r²SCAN-L run on AlCl3 (C2/m) finished: calculated bandgap = 5.65 eV
B3LYP run on lakargiite (CaZrO3) finished: G_iso = 93.0 GPa, E_iso = 233 GPa, isotropic Poisson's ratio = 0.254, C11 = 301 GPa, C12 = 87.5 GPa, C13 = 110 GPa; vs experiment: Young's modulus 180 GPa (ceramic)
optB86b-vdW run on monoclinic Mo4 O15 Y2 (P21/c) finished: ΔEf = -2.55 eV/atom
PBE0 run on monoclinic Cl4 Ta1 (C2/m) finished: calculated direct band gap = 3.04 eV
PBE0 run on monoclinic B3 Ba6 S12 Sb1 (P21/c) finished: ΔEf = -1.57 eV/atom
vdW-DF-cx run on monoclinic Na2 O7 Ti3 (P21/m) (remark: without LO-TO splitting) finished: highest-frequency Γ mode without LO–TO splitting = 888 cm^-1
DFT (PBEsol) run on hcp Ti finished: G_iso = 47.1 GPa, E_iso = 125 GPa, isotropic Poisson's ratio = 0.326, C11 = 184 GPa, C12 = 88.4 GPa, C13 = 83.0 GPa; vs experiment: shear modulus 43 GPa (α hcp), Young's modulus 110 GPa (approximate), Poisson's ratio 0.34 (>99% pure), C11 162.4 GPa (α, hexagonal close-packed, single crystal, 298 K, adiabatic), C12 92 GPa (hcp alpha, single crystal, ultrasonic), C13 69 GPa (hcp)
r²SCANh run on cubic Al2 Mn3 O12 Si3 (Ia-3d) finished: C33 = 317 GPa, C44 = 95.2 GPa, C66 = 95.2 GPa; vs experiment: C44 95.2 GPa (spessartite, garnet, single crystal, 298 K, 95 mol% spessartite)
HSE06+D3 run on Nd2Zr2O7 (Fd-3m) finished: volume = 13.6 A^3/atom; vs experiment: volume 13.86 Å³/atom (diffraction)
BEEF-vdW run on tetragonal Rh2 Sn1 V1 (I4/mmm) finished: V spin moment = 1.35 Bohr magnetons
PBE0 run on bunsenite (NiO) finished: static dielectric constant = 12.2; vs experiment: static permittivity 12 (static limit from optical data, optical measurements)
revPBE run on orthorhombic YbFeO3 finished: Yb spin moment = 0.53 Bohr magnetons, Fe spin moment = 2.79 Bohr magnetons
PBEsol with Hubbard-I f levels run on NaCl-type PrAs, after r2SCAN+rVV10 structural relaxation finished: calculated bandgap = 0.00 eV
revTPSS run on monoclinic F6 K3 Y1 (P21/c) finished: ΔEf = -3.29 eV/atom
RPBE run on CsCl-type CsI finished: frequency of the highest optical mode at Γ with LO–TO splitting = 70.9 cm^-1, LO phonon frequency at Γ = 70.9 cm^-1; vs experiment: zone-centre LO phonon 91 cm⁻¹ (CsCl type)
DFT (PBE) run on Cl1 K1 finished: volume = 32.4 A^3/atom; vs experiment: volume 31.15 Å³/atom (diffraction)
OFR2 run on cubic Mg2Ge finished: B0 = 56 GPa; vs experiment: bulk modulus 54.6 GPa (single crystal, from measured single-crystal elastic constants)
DD-RSH-CAM run on rock-salt PbTe (Fm-3m), after r2SCAN+rVV10 structural relaxation (remark: without spin–orbit coupling, which may invert its bands) finished: calculated bandgap = 0.93 eV; vs experiment: band gap 0.19 eV (rock salt, 4 K, earlier experiment)
r²SCAN+D4 run on cubic Bi1 Gd1 Pd1 (F-43m) finished: calculated bandgap = 0.26 eV; vs experiment: band gap 0.07 eV (polycrystal, thermal activation of resistivity above room temperature)
RPBE run on orthorhombic Cd1 Cs1 Se3 Y1 (Cmcm) finished: volume = 35.1 A^3/atom; vs experiment: volume 30.91 Å³/atom (153 K, diffraction)
B3LYP run on NaNO2 (Imm2) finished: calculated direct band gap = 4.94 eV; vs experiment: optical gap 3.14 eV (293 K)
revTPSS run on cubic Cd1 O1 (Fm-3m) finished: longitudinal acoustic velocity (vL) = 5.04 km/s, S-wave velocity VS = 2.42 km/s, Debye temperature = 344 K; vs experiment: Debye temperature 255 K (NaCl structure, diffraction, divalent-ion scattering factors, X-ray Debye-Waller factors)
DFT (r2SCAN) run on orthorhombic CsPbBr3 (Pnma), on the r2SCAN+rVV10 structure finished: ε∞ = 4.09
optB88-vdW run on NaCl-type YbSe finished: C33 = 145 GPa, C44 = 29.0 GPa, C66 = 29.0 GPa